In4LuSc3 (space group I4/mmm) by optPBE-vdW -> average volume per atom 23.3 A^3/atom
CaIn2O6Sn (space group R3), under 6 GPa by r²SCAN+SOC -> average volume per atom 12.6 A^3/atom
Ta2TiMoSi4 (space group Pmm2) by r²SCAN+SOC -> average volume per atom 15.3 A^3/atom
Ge3Pt4Si (space group Pm) by r²SCAN+SOC -> average volume per atom 16.1 A^3/atom
TiPt3 (space group I4/mmm) by rev-vdW-DF2 -> average volume per atom 15.2 A^3/atom; vs experiment: TiPt3 (P-3m1): volume 14.61 Å³/atom (diffraction)
Cd2S3Se2Zn3 (space group R3m) by vdW-DF3-opt2 -> average volume per atom 23.0 A^3/atom
N (nitrogen) (space group C2/c), uniaxial strain ∥ [001]: -1% by r²SCAN+D3(BJ) -> average volume per atom 19.8 A^3/atom
AlCaLu2O (space group P4/mmm) by LAK -> average volume per atom 20.6 A^3/atom
Al4As4GaSb (space group Imm2) by PET-MAD-S 1.6+D3(BJ) (machine-learned potential) -> average volume per atom 23.8 A^3/atom
BrClCs2I4Pb (space group I4mm) by HSE06 -> average volume per atom 45.1 A^3/atom
CuIn4Ir (space group P4/mmm) by r²SCAN+rVV10 -> average volume per atom 21.0 A^3/atom
AgRu2Y3 (space group P4/mmm) by r²SCAN+SOC -> average volume per atom 21.0 A^3/atom
L12 NbZn3 by N12 -> average volume per atom 14.8 A^3/atom; vs experiment: volume 15.22 Å³/atom (diffraction)
Hf2V2N3 (space group Imm2) by r2SCAN -> average volume per atom 11.5 A^3/atom
trigonal selenium (space group P3121), ε_biax = +1.6% in the (11-20) plane by r²SCAN+D3(BJ) -> average volume per atom 27.3 A^3/atom; vs experiment: unstrained Se (P3121): volume 26.10 Å³/atom (diffraction)
CaMgS3Sr (space group C2/c) by HSE06 -> average volume per atom 22.8 A^3/atom
Pb3SeSnTe3 (space group P4/mmm) by HSEsol -> average volume per atom 31.5 A^3/atom
Ba3CuN2O (space group P4/mmm) by LDA -> average volume per atom 20.1 A^3/atom
InS2Sc (space group R3m), ε_biax = -1.2% in the (0001) plane by SG4 -> average volume per atom 21.0 A^3/atom
PtS (space group P42/m), -1.5% uniaxial strain along [110] by r²SCAN+rVV10 -> average volume per atom 16.9 A^3/atom; vs experiment: unstrained PtS (P42/mmc): volume 18.36 Å³/atom (diffraction)
F6GaSnTl (space group P3) by LDA -> average volume per atom 14.1 A^3/atom
Cd2GeSe4 (space group I-42m), +1.6% biaxial strain in the (001) plane by PBEsol -> average volume per atom 27.9 A^3/atom
Zr2OS (space group P63/mmc) by LDA -> average volume per atom 14.0 A^3/atom
IrTa2Ti3 (space group R-3m) by HSE06 -> average volume per atom 16.6 A^3/atom
Nb4Si3GeSe4 (space group I-42m) by optPBE-vdW -> average volume per atom 19.4 A^3/atom
AuInNiPd (space group P-1) by HSE06 -> average volume per atom 15.6 A^3/atom
CrLi3Mo2O6 (space group C2/m) by SOGGA11 (remark: not the ground state; doubtful) -> average volume per atom 8.5 A^3/atom
Ba2In3Mg (space group Cm), under 2 GPa by r²SCAN+D3(BJ)-ATM -> average volume per atom 30.8 A^3/atom
Cd3Mg3S5Te (space group P3m1) by rev-vdW-DF2 -> average volume per atom 25.5 A^3/atom
Al3As2GaPSb (space group Pm) by BEEF-vdW -> average volume per atom 24.7 A^3/atom
CaSrSTe (space group R3m) by rVV10 -> average volume per atom 30.1 A^3/atom
Au2Ga2SSe3 (space group C2) by r2SCAN -> average volume per atom 24.0 A^3/atom